| formula | space group | system | observed | theory | result |
|---|---|---|---|---|---|
| hexagonal LaRh3PtB | No. 191 | - | - | DFT (r2SCAN) | compression modulus 188 GPa |
| trigonal SrMg2Bi2 | No. 164 | - | - | r2SCAN+rVV10 | elastic shear modulus 26 GPa; Young's modulus 64 GPa |
| triclinic Ba4Ti11O26 | No. 1 | - | - | r2SCAN+U | elastic shear modulus 63 GPa; Young's modulus 161 GPa |
| tetragonal SrCu2O2 | No. 141 | - | - | r2SCANh | E_f -1.5 eV/atom |
| trigonal ordered Mg0.2Zn0.8S | No. 156 | - | - | r2SCAN+rVV10 | magnetization M 0.0 μB/atom |
| MgO2 | Pa-3 | - | - | DFT (r2SCAN) | atomic volume 9 Å³/atom |
| trigonal La2GdO3 | No. 164 | - | - | DFT (r2SCAN) | largest atomic magnetic moment 6.89 μ_B; μ_0M_s 0.00 T; Fermi-level spin polarization magnitude 0.00 %; FM stabilisation energy against the most favourable competing order -12 meV per magnetic atom |
| orthorhombic Sc5Si2Te2 | No. 64 | - | - | DFT (r2SCAN) | atomic volume 21 Å³/atom |
| tetragonal LiYO2 | No. 129 | - | - | hybrid DFT (HSE06) | computed band-gap energy 2.9 eV |
| triclinic Si2C2H3Cl5 | No. 2 | - | volume = 18.94 Å³/atom (293 K, diffraction) | DFT (r2SCAN) | atomic volume 20 Å³/atom |
| Hf7SiO16 | P1 | (011) surface | - | DFT (r2SCAN) | surface formation energy 1.3 J/m^2 |
| trigonal SrZn2P2 | No. 164 | start: r²SCAN | optical gap = 1.7 eV (an indirect gap, at an unstated temperature, from a diffuse-reflectance Tauc plot, on a powder) | GW (G₀W₀@r2SCAN) | computed band-gap energy 1.7 eV |
| orthorhombic Li2B2S5 | No. 63 | - | - | DFT (r2SCAN) | magnetization M 0.0 μB/atom |
| TlCrO3 | Pnma | - | - | r2SCAN+U | elastic shear modulus 90 GPa; Young's modulus 234 GPa |
| monoclinic ordered In0.75Al0.25N | No. 8 | - | - | hybrid DFT (HSE06) | computed band-gap energy 1.4 eV |
| orthorhombic Mg(NH3)2Cl2 | No. 74 | - | - | r2SCAN+rVV10 | compression modulus 25 GPa |
| tetragonal Mg2CdZnS4 | No. 121 | - | - | r2SCAN+rVV10 | magnetization M 0.0 μB/atom |
| rhombohedral KScTe2 | No. 166 | (10-11)-oriented surface | - | DFT (r2SCAN) | surface formation energy 0.4 J/m^2 |
| Sc2V2O7 | Fd-3m | - | - | r2SCAN+U | elastic shear modulus 102 GPa; Young's modulus 265 GPa |
| tetragonal CuCd2GaSe4 | No. 121 | - | - | DFT (r2SCAN) | E_f -0.6 eV/atom |
| trigonal BaMg2Bi2 | No. 164 | - | - | DFT (r2SCAN) | magnetization M 0.0 μB/atom |
| monoclinic Na3CoF6 | No. 14 | - | - | r2SCAN+rVV10 | volumetric mass density 3.54 g/cm^3; formation energy with respect to competing phases -43 meV/atom; E_coh 4.11 eV/atom |
| orthorhombic MnNiGe | Pnma | - | - | DFT (r2SCAN) | E_f -0.3 eV/atom |
| monoclinic BaGdCl5 | No. 15 | - | - | r2SCAN+rVV10 | volumetric mass density 4.37 g/cm^3; formation energy with respect to competing phases -6 meV/atom; E_coh 4.72 eV/atom |
| monoclinic C2H6TeI2 | No. 15 | - | - | DFT (r2SCAN) | elastic shear modulus 2 GPa; Young's modulus 5 GPa |
| wurtzite-derived Mg2PN3 | - | - | - | r2SCANh | computed lowest direct bandgap 5.77 eV; volumetric mass density 3.14 g/cm^3; formation energy with respect to competing phases -249 meV/atom |
| hexagonal ScCo3B2 | No. 191 | spin polarization neglected | - | DFT (r2SCAN) | volumetric mass density 6.72 g/cm^3; E_coh 5.55 eV/atom; N(EF) 0.513 per eV per atom |
| beta-NaFeO2-type CdGeN2 | - | (120)-oriented surface | - | r2SCAN+rVV10 | surface formation energy 1.9 J/m^2 |
| cubic SiAs4Se8 | No. 216 | - | - | hybrid DFT (HSE06) | computed lowest direct bandgap 1.75 eV |
| MgMnTe2 | P-4m2 | - | - | the RPA on the spins' coupling (on r2SCAN+U's orbitals) | E_AFM − EFM (RPA) -25 meV per magnetic atom; exchange coupling J through a single anion (RPA) -6.1 meV |
| gibbsite (Al(OH)3) | - | - | density = 2.42 g/cm³ (gibbsite, X-ray density), cohesive energy = 716.42 kcal/mol (enthalpy of atomisation at 298.15 K) | r2SCAN+rVV10 | volumetric mass density 2.51 g/cm^3; formation energy with respect to competing phases 12 meV/atom; E_coh 4.67 eV/atom |
| rhombohedral Ho2Th | No. 166 | - | - | DFT (r2SCAN) | elastic shear modulus 35 GPa; Young's modulus 84 GPa |